DFT results

r²SCAN+rVV10 predicts that a neutral O vacancy in zircon-type ScVO4 [I41/amd] has a vacancy-induced change in total magnetic moment of 0.00 Bohr magnetons.
HSE06 gives F<sub>4</sub>HgMg [Cmc2<sub>1</sub>] a calculated minimum vertical gap between the valence and conduction bands of 3.91 eV.
r²SCAN, averaged at 300 K, over all directions gives tetragonal Cu$_2$InBSe$_4$ [No. 82] a mean hole effective mass m<sub>h</sub>* of 1.04 m0.
r2SCAN predicts that Ni<sub>5</sub>Pd<sub>3</sub> [P4/mmm] has an atomic volume of 12.3 Å^3/atom.
r2SCAN predicts that O<sub>16</sub>P<sub>5</sub>V<sub>2</sub> [P2/c] has a formation enthalpy of -2.42 eV atom⁻¹.
HSE06 predicts that stannite Cu<sub>2</sub>Se<sub>4</sub>SiZn has a calculated minimum vertical gap between the valence and conduction bands of 1.57 eV and a calculated fundamental gap including spin–orbit effects of 1.49 eV. In experiments on Cu2Se4SiZn (Pmn21), the band gap is 2.35 eV (roughly, a direct gap, at room temperature, by electrolyte electroreflectance, on a single crystal). In experiments on Cu2Se4SiZn (wurtz-stannite, Pmn21), the smallest direct gap is 2.35 eV (300 K).
r²SCAN+rVV10 predicts that Ag<sub>2</sub>S<sub>4</sub>TiTl<sub>2</sub> [I-42m] has a ρ of 5.20 g/cm3, an energy above the lowest-energy combination of other phases of 61 meV per atom and an E<sub>coh</sub> of 3.80 eV atom⁻¹.
r2SCAN gives GeTi<sub>2</sub> [P6<sub>3</sub>/mmc] a site magnetic moment (max.) of 0.42 Bohr magnetons, a volume magnetization μ<sub>0M</sub> of 0.00 T, an absolute spin polarisation at the Fermi level of 0.00 % and a min(E<sub>non</sub>-FM) − E<sub>FM</sub> of -8 meV per magnetic atom.
r2SCAN predicts that Ba<sub>9</sub>Nb<sub>10</sub>O<sub>30</sub>(11-1) surface [P-1] has a surface energy per unit area of 1.33 J m-2.
r2SCAN gives UCuSb2 [P21/m] a ρ of 9.68 g/cm3, an energy above the lowest-energy combination of other phases of 3 meV per atom, an E<sub>coh</sub> of 4.08 eV atom⁻¹ and an electronic density of states at the Fermi level N(E<sub>F</sub>) of 0.42 per eV per atom.
G₀W₀@r²SCAN predicts that Bi<sub>4</sub>O<sub>12</sub>Si<sub>3</sub> [I-43d] (start: r²SCAN) has a min. E<sub>g</sub>^dir (G0W0, r2SCAN start) of 6.23 eV and a direct QP gap minus fundamental QP gap (G_0W_0 from r2SCAN) of 0.08 eV. Measurements on it find an optical gap of 4.35 eV (single crystal, transmission cut-off wavelength).
r2SCAN gives Mg<sub>5</sub>Rh<sub>3</sub> [I4/mmm] a ρ of 5.63 g/cm3, an energy above the lowest-energy combination of other phases of 22 meV per atom, an E<sub>coh</sub> of 3.53 eV atom⁻¹ and an electronic density of states at the Fermi level N(E<sub>F</sub>) of 0.28 per eV per atom.
r²SCAN+rVV10 predicts that GeHgSe(111) surface [P2<sub>1</sub>/m] (remark: perhaps lowered by a distortion) has a surface energy per unit area of 0.38 J m-2.
PBEsol gives MnTa<sub>2</sub>V<sub>3</sub> [R-3m] a calculated energy gap of 0.00 eV.
r2SCAN gives SnO [Fm-3m] (no spin) a formation enthalpy of -0.74 eV atom⁻¹. In the lab, SnO (tetragonal, P4/nmm) shows a formation enthalpy of -286 kJ/mol.
r²SCAN+rVV10 predicts that CuInSTe [I2<sub>1</sub>2<sub>1</sub>2<sub>1</sub>] has a shear modulus μ of 23 GPa and a Young's modulus of 61 GPa.
r2SCAN predicts that a F interstitial defect in Ni<sub>3</sub>Si<sub>2</sub> [Cmcm] (remark: with the framework broken) has an E<sub>bind</sub> (single F interstitial) of 0.67 eV.
r2SCAN gives Gd<sub>2</sub>NiRh [Pmc2<sub>1</sub>] (remark: the magnetic order is undecided) a total magnetic moment per atom of 3.62 μB per atom.
HSE06 predicts that BaCa2Si3O9 [P-1] has a calculated minimum vertical gap between the valence and conduction bands of 6.51 eV.
r²SCAN+rVV10 predicts that Al<sub>16</sub>Pd<sub>7</sub>Sc<sub>6</sub> [Fm-3m] has a formation enthalpy of -0.76 eV atom⁻¹.
HSE06 gives O<sub>48</sub>Pm<sub>15</sub>SbSe<sub>8</sub> [P1] (remark: 4f levels left out) a calculated energy gap of 3.96 eV.
PBEsol gives BaCrF<sub>4</sub> [I4/mcm] a total magnetic moment per atom of 0.00 μB per atom.
r2SCAN gives Nb3Ru5B2 [P4/mbm] a bulk elastic modulus of 288 GPa.
r2SCAN gives CoMn<sub>3</sub> [Cmcm] a ρ of 7.21 g/cm3, an energy above the lowest-energy combination of other phases of 64 meV per atom, an E<sub>coh</sub> of 3.71 eV atom⁻¹ and an electronic density of states at the Fermi level N(E<sub>F</sub>) of 0.46 per eV per atom.
r²SCAN+rVV10 predicts that S<sub>10</sub>Ta<sub>4</sub>Ti [R3m] (remark: the magnetic order is undecided) has a site magnetic moment (max.) of 0.30 Bohr magnetons, a volume magnetization μ<sub>0M</sub> of 0.11 T, an absolute spin polarisation at the Fermi level of 47 % and a min(E<sub>non</sub>-FM) − E<sub>FM</sub> of 0.0 meV per magnetic atom.
HSE06 predicts that Cu2MgIn2S5 [C2221] has a calculated minimum vertical gap between the valence and conduction bands of 1.60 eV and a calculated fundamental gap including spin–orbit effects of 1.59 eV.
r2SCAN gives the (001) surface of FeCoSi [Pnma] a surface energy per unit area of 1.89 J m-2.
r2SCAN predicts that BNi<sub>5</sub>Si(111) surface [P4/mmm] has a work function Φ of 5.00 eV.
the study of a defect (r²SCAN, against HSE06's band edges) predicts that a Cu interstitial defect in Al<sub>2</sub>CTe [I-42d] has a mid-gap defect formation energy in the most favourable chemical-potential limit of 1.28 eV and a ΔE<sub>f</sub> of the interstitial (E<sub>F</sub> at mid-gap, μ of the pure element) of 1.12 eV.
r2SCAN gives AsIn<sub>3</sub>S<sub>2</sub> [Pmma] a ρ of 4.61 g/cm3, an energy above the lowest-energy combination of other phases of 51 meV per atom and an E<sub>coh</sub> of 3.20 eV atom⁻¹.
r²SCAN+rVV10 gives Dy<sub>2</sub>SbSe(102) surface [Pmmn] a work function Φ of 3.21 eV.
r2SCAN gives Ba<sub>2</sub>O<sub>6</sub>PaSc [Fm-3m] a shear modulus μ of 72 GPa and a Young's modulus of 184 GPa.